Simulation summary

alpha-B (space group R-3m, #166) / HSE06 / calculated direct gap Eg^dir: 2.50 eV; vs lab value: B (amorphous): smallest direct gap = 1.38 eV (film, from spectral dependence of imaginary permittivity, optical constants)
PtLa2H4O2 (space group Fmmm, #69) / HSE06 / calculated direct gap Eg^dir: 2.82 eV
BPS4 (space group I222, #23) / r²SCANh / calculated direct gap Eg^dir: 3.43 eV / mass density: 1.97 g/cm³ / energy relative to competing phases: -28 meV per atom; vs lab value: density = 2.12 g/cm³ (α, orthorhombic, calculated from measured lattice parameters, X-ray); BPS4 (alloy, Ibam): band gap = 3.3 eV (UV-vis-NIR spectroscopy)
elpasolite BiNaRb2F6 / r2SCAN / calculated direct gap Eg^dir: 5.61 eV
CrK2Cl4 (space group Cmce, #64) / r²SCAN+U+rVV10 / calculated direct gap Eg^dir: 1.22 eV
Ni3BiO6 (space group Cmcm, #63) / HSE06 / calculated direct gap Eg^dir: 1.19 eV
Ir3In5Be4S16 (space group P-1, #2) / HSE06 / calculated direct gap Eg^dir: 2.23 eV / calculated SOC-corrected band gap: 2.20 eV / mass density: 5.37 g/cm³
Cs2GeI2Br4 (space group I4/mmm) / HSEsol / calculated direct gap Eg^dir: 0.41 eV / mass density: 4.59 g/cm³ / energy relative to competing phases: 17 meV per atom